DFT results

We ran vdW-DF-C09 on hexagonal BI<sub>3</sub> (triiodoborane) (#176) (at 4 gigapascals) and found that its frequency of the lowest Γ-point optical mode (negative values denote imaginary frequencies) is 49.42 cm⁻¹. When Ge3N4 (P31c) (+2.4% uniaxial strain along [11-20]) is calculated with PBEsol, the uniaxial stress σ (positive in tension) is 5.654 GPa. When TiSnS4 (I-4) is calculated with SOGGA11-X, the calculated energy gap is 3.8 eV. When MgLuY (I4mm) is calculated with r²SCAN, the calculated density is 5.625 g cm⁻³, the nearest-neighbor distance averaged over all atoms is 3.244 angstrom, the a is 3.675 angstrom, the lattice constant c is 12.60 angstrom and the avg. NN distance at the Lu site (14 neighbors) is 3.570 angstrom. When cubic TaSi (#198) is calculated with rev-vdW-DF2, the enthalpy of formation is -0.4 eV/atom. When SnGeIn2S5 (R3m) is calculated with HSE03, the calculated energy gap is 0.0 eV. We ran r²SCAN on Sn3Pb5O12 (P1) and found that its atomic volume is 15 Å³ per atom. When orthorhombic K<sub>2</sub>Ag<sub>2</sub>TiSe<sub>4</sub> (#21) is calculated with HSE06, the electron band mass is 0.83 mₑ. We ran PET-OMAD-S (machine-learned potential) on tetragonal AgAlSiTe<sub>4</sub> (#82) and found that its incompressibility is 33 GPa. When rhombohedral boron nitride is calculated with GFN1-xTB (tight binding), the atomic volume is 9 Å³ per atom. As measured, BN (F-43m) has a volume of 5.91 Å³/atom (diffraction). We ran LDA on tetragonal CdZnGaAl<sub>2</sub> (#107) and found that its calculated energy gap is 0.0 eV. We ran r2SCAN+rVV10 on WTaS3Se (P3m1) and found that its enthalpy of formation is -0.9 eV/atom. When trigonal HgCd<sub>3</sub>STe<sub>3</sub> (#156) is calculated with MACE-MPA-0 (machine-learned potential), the incompressibility is 36 GPa. We ran PBEsol+DMFT on RhGaS (Pmn21) and found that its largest long-lived d-shell local moment in the paramagnetic state is 0.025 μB and its largest instantaneous d-electron local moment is 1.215 μB. We ran PBEsol on Na3VO4 (I-42m) and found that its static k value is 5. We ran HSE06+D3(BJ) on trigonal TiMo<sub>3</sub>S<sub>4</sub>Te<sub>4</sub> (#156) (+0.5% [11-20] uniaxial strain) and found that its calculated energy gap is 0.0 eV. We ran PET-OMat-S (machine-learned potential) on tetragonal YZrIr<sub>2</sub>Al (#119) (+2.4% [001] uniaxial strain) (remark: without LO-TO splitting) and found that its maximum zone-center phonon frequency (no LO-TO splitting) is 338 cm⁻¹. When TiMoHfC3 (P3m1) is calculated with PET-OMat-S (machine-learned potential), the enthalpy of formation is -0.1 eV/atom. When tetragonal Ca<sub>2</sub>ScTaO<sub>6</sub> (#123) is calculated with ωB97X, the calculated energy gap is 9.6 eV. When rhombohedral SrAg<sub>2</sub>PbCl<sub>6</sub> (#148) (at 3 gigapascals) is calculated with r²SCAN, the a is 6.763 angstrom, the lattice constant c is 19.84 angstrom, the calculated density is 4.585 g cm⁻³, the nearest-neighbor distance averaged over all atoms is 2.704 angstrom, the minimum distance from Cl to its nearest neighbors is 2.670 angstrom and the longest Cl bond length in the first coordination shell is 2.837 angstrom. We ran PET-OMat-S (machine-learned potential) on cubic Ca<sub>6</sub>HfSe<sub>2</sub>S<sub>6</sub> (#225) (remark: without LO-TO splitting) and found that its maximum zone-center phonon frequency (no LO-TO splitting) is 298 cm⁻¹. We ran HSE06 on tetragonal HfZr<sub>2</sub>Cu (#123) ((001) plane strained biaxially by -0.8%) and found that its calculated energy gap is 0.0 eV. We ran r²SCAN on tetragonal Zr<sub>4</sub>CuGa (#97) and found that its calculated density is 7.027 g cm⁻³, its nearest-neighbor distance averaged over all atoms is 2.752 angstrom, its a is 6.894 angstrom, its lattice constant c is 4.953 angstrom and its avg. NN distance at the Cu site (2 neighbors) is 2.477 angstrom. We ran r²SCAN on tetragonal Sc<sub>2</sub>PN (#123) (at 3 gigapascals) and found that its a is 3.470 angstrom, its lattice constant c is 4.953 angstrom, its calculated density is 3.756 g cm⁻³, its nearest-neighbor distance averaged over all atoms is 2.454 angstrom, its minimum distance from N to its nearest neighbors is 2.454 angstrom and its longest N bond length in the first coordination shell is 2.477 angstrom. We ran r²SCAN on A-type yttrium sesquioxide (#164) and found that its frequency of the lowest Γ-point optical mode (negative values denote imaginary frequencies) is 140.6 cm⁻¹, its average high-frequency dielectric constant is 4.110, its direction-averaged n(0) is 2.027 and its n<sub>e</sub> − n<sub>o</sub> is -0.051. In the lab, Y2O3 (Ia-3) shows an electronic permittivity of 3.7 (square of refractive index) and a refractive index of 1.92 (mean index). When cubic LuZrF<sub>6</sub> (#225) is calculated with SevenNet-0 (machine-learned potential) (remark: without LO-TO splitting), the maximum zone-center phonon frequency (no LO-TO splitting) is 499 cm⁻¹. We ran mTASK on tetragonal Fe<sub>2</sub>CoPtNi<sub>2</sub> (#99) and found that its density of states N(E) averaged over approximately E<sub>F</sub> ± 0.2 eV is 0.711 states/eV per atom, its spin polarisation near the Fermi level is -63.41 % and its maximum atom-resolved spin moment is 3.196 μB. We ran PET-OMat-S (machine-learned potential) on monoclinic ordered Sn<sub>0.2</sub>Si<sub>0.8</sub> (#12) and found that its highest Γ-point phonon frequency of the simulation cell is 480.9 cm⁻¹. When orthorhombic ZnCdHg<sub>2</sub>SeTe<sub>3</sub> (#25) is calculated with Stillinger-Weber (force field), the isotropic shear modulus μ (Hill approximation) is 19.17 GPa, the Young's modulus (Voigt–Reuss–Hill average) is 50.94 GPa, the highest Γ-point phonon frequency of the simulation cell is 290.0 cm⁻¹, the energy relative to the composition-weighted average of Cd<sub>2</sub>Hg<sub>2</sub>SeTe<sub>3</sub> and Zn<sub>2</sub>Hg<sub>2</sub>SeTe<sub>3</sub> in their Pmm2 forms is 12.46 meV per atom, the Poisson's ratio from the Hill-averaged bulk and shear moduli is 0.328 and the longitudinal wave speed c<sub>L</sub> in a polycrystal is 3.270 km/s. We ran PBEsol on cubic Rh<sub>3</sub>Ir (#221) and found that its frequency of the lowest Γ-point optical mode (negative values denote imaginary frequencies) is 162.3 cm⁻¹. We ran r2SCAN+SOC on monoclinic MnReIr<sub>10</sub> (#12) and found that its density of states N(E) averaged over approximately E<sub>F</sub> ± 0.4 eV is 0.812 states/eV per atom, its maximum atom-resolved spin moment is 3.510 μB and its highest atom-resolved orbital moment m<sub>L</sub> in absolute value is 0.081 μB. We ran r2SCAN+D3(BJ)-ATM on monoclinic Ag<sub>4</sub>Ge<sub>2</sub>S<sub>4</sub>TeSe (#8) (remark: doubtful) and found that its hole eff. mass (directional harmonic avg.) is 0.270 mₑ.